Simulation summary

hybrid DFT (HSE06) run on Mg2AuInS4 [I-42m], +3% biaxial strain in the (001) plane finished: length of lattice vector a = 5.940 Å, unit cell dimension c = 10.72 Å, ρ_calc = 4.289 g/cm³, mean nearest-neighbour (NN) spacing = 2.479 Å, shortest In nearest-neighbour distance = 2.476 Å, largest In–ligand distance in the first coordination shell = 2.476 Å
rev-vdW-DF2 run on Bi2Te3 [C2/m], at 1.5 GPa finished: length of lattice vector a = 15.54 Å, b-axis lattice constant = 4.309 Å, unit cell dimension c = 9.690 Å, ρ_calc = 8.212 g/cm³, mean nearest-neighbour (NN) spacing = 2.994 Å, shortest Bi nearest-neighbour distance = 2.977 Å [experiment: Bi2Te3 (tetradymite, R-3m) at ambient pressure: density 7.73 g/cm³]
DFT (r2SCAN) run on BaRuSbO6 [P312] finished: length of lattice vector a = 5.277 Å, unit cell dimension c = 5.774 Å, ρ_calc = 5.439 g/cm³, mean nearest-neighbour (NN) spacing = 2.048 Å
DFT (r2SCAN) run on TiAlO3 [No. 62], (001) plane strained biaxially by +3% finished: length of lattice vector a = 5.350 Å, b-axis lattice constant = 7.314 Å, unit cell dimension c = 4.769 Å, ρ_calc = 4.373 g/cm³, mean nearest-neighbour (NN) spacing = 1.921 Å, shortest Ti nearest-neighbour distance = 2.029 Å
r2SCAN+D3(BJ) run on NbTe2 [No. 187], -2% uniaxial deformation along [1-100] finished: length of lattice vector a = 3.638 Å, unit cell dimension c = 27.27 Å, ρ_calc = 7.307 g/cm³, mean nearest-neighbour (NN) spacing = 2.779 Å, shortest Te nearest-neighbour distance = 2.773 Å, largest Te–ligand distance in the first coordination shell = 2.803 Å [experiment: unstrained NbTe2 (hexagonal): density 7.6 g/cm³ (298 K)]
DFT-PBEsol run on Mn2Fe3Co5 [No. 123], P = 3 GPa finished: length of lattice vector a = 2.419 Å, unit cell dimension c = 17.21 Å, ρ_calc = 9.437 g/cm³, mean nearest-neighbour (NN) spacing = 2.405 Å, shortest Co nearest-neighbour distance = 2.393 Å, largest Co–ligand distance in the first coordination shell = 2.459 Å
DFT (r2SCAN) run on Ga4AlN2As3 [No. 160], (0001) plane strained biaxially by +2% finished: length of lattice vector a = 3.745 Å, unit cell dimension c = 45.10 Å, ρ_calc = 5.080 g/cm³, mean nearest-neighbour (NN) spacing = 2.182 Å, shortest N nearest-neighbour distance = 1.945 Å, largest N–ligand distance in the first coordination shell = 2.223 Å
DFT (r2SCAN) run on Ta3B4 [No. 71], -0.75% uniaxial deformation along [001] finished: length of lattice vector a = 3.140 Å, b-axis lattice constant = 3.297 Å, unit cell dimension c = 13.92 Å, ρ_calc = 13.51 g/cm³, mean nearest-neighbour (NN) spacing = 2.060 Å, shortest B nearest-neighbour distance = 1.787 Å [experiment: Ta3B4 (Immm): a = 3.133 Å (on the paper's own axes); unstrained Ta3B4 (δ, orthorhombic, Immm): density 13.6 g/cm³ (theoretical density)]
hybrid DFT (HSE06) run on ordered Sr0.5Ca0.5F2 [No. 123] finished: length of lattice vector a = 3.982 Å, unit cell dimension c = 17.00 Å, ρ_calc = 3.765 g/cm³, mean nearest-neighbour (NN) spacing = 2.435 Å, shortest Sr nearest-neighbour distance = 2.482 Å, largest Sr–ligand distance in the first coordination shell = 2.485 Å
DFT (r2SCAN) run on UBi2O6 [No. 164], (0001) plane strained biaxially by +1.5% finished: length of lattice vector a = 3.959 Å, unit cell dimension c = 9.342 Å, ρ_calc = 9.845 g/cm³, mean nearest-neighbour (NN) spacing = 2.198 Å, shortest U nearest-neighbour distance = 1.974 Å, largest U–ligand distance in the first coordination shell = 1.974 Å
DFT (r2SCAN) run on BSb [No. 136] finished: length of lattice vector a = 6.426 Å, unit cell dimension c = 3.710 Å, ρ_calc = 5.748 g/cm³, mean nearest-neighbour (NN) spacing = 2.256 Å
DFT (r2SCAN) run on Hg3Zn5S5Se3 [No. 156], (0001) plane strained biaxially by +0.5% finished: length of lattice vector a = 4.011 Å, unit cell dimension c = 26.61 Å, ρ_calc = 5.938 g/cm³, mean nearest-neighbour (NN) spacing = 2.420 Å, shortest Zn nearest-neighbour distance = 2.322 Å, largest Zn–ligand distance in the first coordination shell = 2.463 Å